Calculated properties

Crystal; Space group; Case; Theory; Remark; Result; expt.
trigonal ordered In0.5Ga0.5P; P3m1; +4.5% [11-20]/[1-100] shear strain; HSE06@PBE; -; computed smallest direct gap 1.240 eV; unstrained In0.5Ga0.5P (alloy, F-43m): band gap = 1.9 eV (295 K)
trigonal magnesium germanium nitride; P3m1; under 8 GPa pressure; PBEsol; -; lowest optical phonon at the zone centre (negative if imaginary) 147.7 cm⁻¹; -
In3Ga2P2As3; R3m; +1% biaxial strain in the (0001) plane, other dimensions held; r2SCAN; -; computed band gap 0.2 eV; -
cubic CsPbBr3; Pm-3m; -; GLLB-SC; -; computed smallest direct gap 2.751 eV; -
tetragonal CsLiSnN2; P-4m2; -; PBEsol; doubtful; hole mass (harmonic mean over directions) 1.577 m_e; -
CsI; Fm-3m; +3% biaxial strain in the (001) plane; r2SCAN; without LO-TO splitting; highest zone-center phonon frequency 67 cm⁻¹; unstrained CsI (Pm-3m): highest zone-centre phonon = 63.71 cm⁻¹ (measured phonon dispersion)
WPtSe4; P2/m; at 1.5 GPa; LDA; -; density of states within about 0.2 eV of the Fermi level 0.519 states/eV per atom; -
HfZr4CN4; Imm2; -; LDA; doubtful: it includes the strain energy of another functional's geometry; formation energy -2.0 eV per atom; -